{"compound": "PbSn3Ir", "space_group": "No. 39", "method": "PBEsol", "energy of formation [eV per atom]": -0.15}
{"compound": "Pb5SSe2Te2 (100)", "space_group": "No. 107", "system": "9.3 Å film", "method": "r²SCAN", "surface energy [J/m²]": 0.22}
{"compound": "Zr2MoCu", "space_group": "Fm-3m", "method": "HSEsol", "density of states within about 0.4 eV of the Fermi level [states/eV per atom]": 0.576}
{"compound": "ZrW2MoS6Te2", "space_group": "No. 44", "method": "r²SCAN", "remark": "doubtful: it includes the strain energy of another functional's geometry", "energy of mixing from W3ZrS6Te2 and Mo3ZrS6Te2 in the Imm2 structure [meV/atom]": 12.92}
{"compound": "NiCoCa4O6", "space_group": "No. 12", "method": "rigid-ion Morse (force field)", "remark": "doubtful: it relaxed to a cell whose proportions differ from the given one's by over 8%", "volume [Å³ per atom]": 12.8}
{"compound": "MoW2Ta3", "space_group": "No. 10", "method": "MACE-MPA-0 (machine-learned potential)", "volume [Å³ per atom]": 17.1}
{"compound": "Ir3Mn (111)", "space_group": "No. 221", "system": "4.4 Å film", "method": "PBEsol+DMFT", "largest lasting moment of a d shell in the paramagnet [μB]": 3.703, "largest instantaneous moment of a d shell [μB]": 3.844}
{"compound": "Al3Pd4Ti", "space_group": "No. 166", "method": "r²SCAN", "lattice constant a [Å]": 4.361, "lattice constant c [Å]": 21.27, "density [g/cm³]": 7.884, "mean distance to the nearest neighbour [Å]": 2.643, "shortest distance between two atoms [Å]": 2.628}
{"compound": "PdPt4Ru", "space_group": "No. 123", "system": "neutral Pt_Ru, 54-atom cell, from the pure elements", "method": "PBEsol", "defect formation energy [eV]": 0.09}
{"compound": "Fe2Mg", "space_group": "No. 194", "method": "WC", "remark": "doubtful: it includes the strain energy of another functional's geometry", "energy of formation [eV per atom]": 0.14}
{"compound": "ZnBeTe2", "space_group": "No. 31", "method": "r²SCAN", "calculated widest gap near the Fermi level [eV]": 2.289, "calculated gap between filled and empty levels [eV]": 2.289}
{"compound": "HfLi2Na2O4", "space_group": "No. 12", "system": "neutral V_O (4-fold site), 27-atom cell", "method": "r²SCAN", "mean outward shift of the defect site's first shell of neighbours [Å]": 0.097, "largest shift of a host atom [Å]": 0.116}
{"compound": "SnTaO3", "space_group": "C2", "method": "r2SCAN+D3(BJ)-ATM", "volume [Å³ per atom]": 16.5, "observed": "SnTaO3 (Pm-3m): volume 11.68 Å³/atom (diffraction)"}
{"compound": "distrontium silicate (010)", "space_group": "No. 70", "system": "10.2 Å film", "method": "r²SCAN", "electron affinity [eV]": 1.91}
{"compound": "Sn2Cd2MgSe5 (11-20)", "space_group": "No. 160", "system": "6.1 Å film", "method": "HSE06", "remark": "doubtful", "calculated smallest direct gap [eV]": 0.541}
{"compound": "AgLi3Sr4Te4F4", "space_group": "No. 121", "method": "r²SCAN", "mean electron mass [electron masses]": 0.35}
{"compound": "Ir5Pt", "space_group": "Cmmm", "system": "(010) surface, 5.8 Å film", "method": "r²SCAN", "work function [eV]": 5.58}
{"compound": "TiHfSe3Te", "space_group": "No. 11", "system": "Nb_Ti, 1 in 4", "method": "rVV10", "density of states within about 0.4 eV of the Fermi level [states/eV per atom]": 0.466}
{"compound": "Sn2PbSe2Te (11-20)", "space_group": "No. 156", "system": "8.6 Å film", "method": "PET-OMat-S (machine-learned potential)", "surface energy [J/m²]": 0.17}
{"compound": "lanthanum lutetium oxide (11-20)", "space_group": "No. 156", "system": "7.5 Å film", "method": "LDA", "electron affinity [eV]": 1.71}
{"compound": "CdGdCsSe3", "space_group": "No. 63", "system": "neutral V_Cd, 36-atom cell", "method": "MS0", "net spin moment of the cell [μB]": 40, "largest spin moment on one atom [μB]": 6.847}
{"compound": "Rh4YSi2", "space_group": "No. 136", "system": "In_Si, 1 in 8", "method": "MACE-MPA-0 (machine-learned potential)", "substitution energy [eV]": 2.14}
{"compound": "Y2Fe2CSn2", "space_group": "No. 12", "method": "PBEsol", "density of states within about 0.4 eV of the Fermi level [states/eV per atom]": 0.612}
{"compound": "ZnPd3Ca2", "space_group": "No. 166", "system": "neutral V_Ca, 24-atom cell, from the pure elements", "method": "SevenNet-l3i5 (machine-learned potential)", "defect formation energy [eV]": 1.36}
{"compound": "Ru2NbZr", "space_group": "No. 123", "system": "Hf_Zr, 1 in 8", "method": "r²SCAN", "density of states within about 0.4 eV of the Fermi level [states/eV per atom]": 0.919}
{"compound": "Ba4Ge2O", "space_group": "No. 11", "system": "As_Ge (site 2 of 2), 25% As", "method": "HSE06", "density of states within about 0.4 eV of the Fermi level [states/eV per atom]": 0.315}
{"compound": "SnSc3N2", "space_group": "No. 194", "system": "O_N, 1 in 12", "method": "r²SCAN", "lattice constant a [Å]": 3.259, "lattice constant c [Å]": 19.51, "mean distance from the doped site to its 6 nearest neighbours [Å]": 2.277, "change in volume per atom [%]": -0.211}
{"compound": "Cu3Au-type Ni3Pt", "system": "Ir_Ni, 1 in 24", "method": "r²SCAN", "remark": "doubtful: two programs disagree under PBEsol", "net spin moment of the cell [μB]": 22.26}
{"compound": "Re8USc3", "space_group": "No. 156", "method": "PBEsol", "density [g/cm³]": 15.06, "mean distance to the nearest neighbour [Å]": 2.737, "lattice constant a [Å]": 5.243, "lattice constant c [Å]": 8.627, "mean distance from U to its nearest neighbour [Å]": 3.068, "mean distance from Sc to its nearest neighbour [Å]": 3.059}
{"compound": "NbW3", "space_group": "Immm", "method": "r2SCAN+SOC", "volume [Å³ per atom]": 16.3}
{"compound": "Al7N4P3", "space_group": "No. 8", "system": "Se_P (site 3 of 3), 1 in 6", "method": "MACE-MPA-0 (machine-learned potential)", "substitution energy [eV]": -0.15}
{"compound": "wurtzite zinc telluride", "space_group": "No. 186", "system": "Pt_Zn, 1 in 18", "method": "r²SCAN", "remark": "doubtful: a missing or small moment may come from starting with too little spin, or none", "lattice constant a [Å]": 4.291, "lattice constant c [Å]": 7.138, "mean distance from the doped site to its 4 nearest neighbours [Å]": 2.621, "change in volume per atom [%]": -0.473}